Ca3V4O13 [C2/c] was studied in DFT-r2SCAN, where its net spin moment equals 0.00 μB per atom.
the Na7Al2Sb5(1 1 0) surface [P21/m] was studied in r2SCAN+rVV10, where its surface energy equals 0.53 J m-2.
V5Ga2B2C [R-3m] was studied in DFT-r2SCAN, where its D_calc equals 6.10 g/cc, its energy of cohesion equals 5.40 eV/atom and its density of states at the Fermi level equals 0.471 per eV per atom.
LaNiRuB2 [I-4m2] was studied in DFT-r2SCAN, where its average volume per atom equals 14.5 A^3/atom.
Within DD-RSH-CAM with spin-orbit coupling, MgCdO2 [R-3m] is found to have a calculated Eg of 4.10 eV.
In the lab, Ce2O3 (P-3m1) shows a band gap of 2.4 eV (optical measurement). Within DFT-r2SCAN, Ce2O3 [P-3m1] is found to have a calculated smallest valence-to-conduction band separation at the same k-point of 0.52 eV.
the BaRh5Sb3(0 0 1) surface [Cmcm] was studied in RPBE, where its adsorption energy of atomic hydrogen at the GGA-RPBE level equals -0.72 eV, its adsorption energy of atomic oxygen at the GGA-RPBE level equals 0.12 eV and its RPBE adsorption energy of H relative to that of O equals -0.83 eV.
Te2O5 [P21] was studied in G0W0 from r2SCAN, where its calculated fundamental band gap from G₀W₀ equals 3.94 eV.
Within r2SCAN+rVV10, the (0001) surface of In2SnTe [R3m] is found to have a surface energy of 0.38 J m-2.
Within DFT-r2SCAN, Hf2BeB3 [Pmm2] is found to have an average volume per atom of 10.5 A^3/atom.
When ThWB4 (Cmmm) is measured, the density is 11.25 g/cm³ (X-ray density, X-ray diffraction). ThWB4 [Cmmm] was studied in r2SCAN+rVV10, where its D_calc equals 11.23 g/cc, its decomposition energy (negative if stable) equals -16 meV atom⁻¹, its energy of cohesion equals 7.23 eV/atom and its density of states at the Fermi level equals 0.32 per eV per atom.
Within DFT-r2SCAN, the CsAgCO3(0 1 3) surface [Ibca] is found to have a surface energy of 0.20 J m-2.
Within r2SCANh, Ba7Cu16CrO16 [I-42m] is found to have a formation energy per atom of -1.43 eV/atom.
The (001) surface of Ag4CdSi2S7 [Cc] was studied in DFT-r2SCAN, where its surface energy equals 0.37 J m-2.
Co6GeB2 [Immm] was studied in DFT-r2SCAN, where its formation energy per atom equals -0.09 eV/atom.
Within DFT-r2SCAN, Cu3PO4 [P-3m1] is found to have a D_calc of 5.22 g/cc, a decomposition energy (negative if stable) of 98 meV atom⁻¹ and an energy of cohesion of 4.56 eV/atom.
Within DFT-r2SCAN, the point defect O(i) in Zr3Ni6Al2 [Im-3m] is found to have an O–host binding energy for a single guest atom of 6.01 eV, a volume occupied by a single inserted O atom of -3.0 Å3 and a difference in total cell magnetic moment (with minus without one interstitial O atom) of 0.00 μ_B.
Within G0W0 from r2SCAN, LaP7 [P21/c] (start: r²SCAN) is found to have a minimum direct G0W0 band gap (r2SCAN starting point) of 1.56 eV and a difference between the direct and fundamental band gaps (G0W0 from r2SCAN) of 0.12 eV.
Within DFT-r2SCAN, MgTiAu2 [Fm-3m] is found to have a net spin moment of 0.00 μB per atom.
Within DFT-r2SCAN, LaIr3Ge2 [Imma] is found to have a net spin moment of 0.00 μB per atom.
Within DFT-r2SCAN, AgSe2 [Pa-3] is found to have a compression modulus of 57 GPa.
Ca4Hf4O11 [Pm] was studied in DFT-r2SCAN, where its compression modulus equals 148 GPa.
Mg2PN3 [Cc] was studied in r2SCAN+U, scaled to measurement, where its Mn²⁺ luminescence energy from r2SCAN+U equals 1.85 eV.
Within DFT-r2SCAN, the Pt5CdSi(1 1 3) surface [P4/mmm] is found to have a work function Φ of 5.09 eV.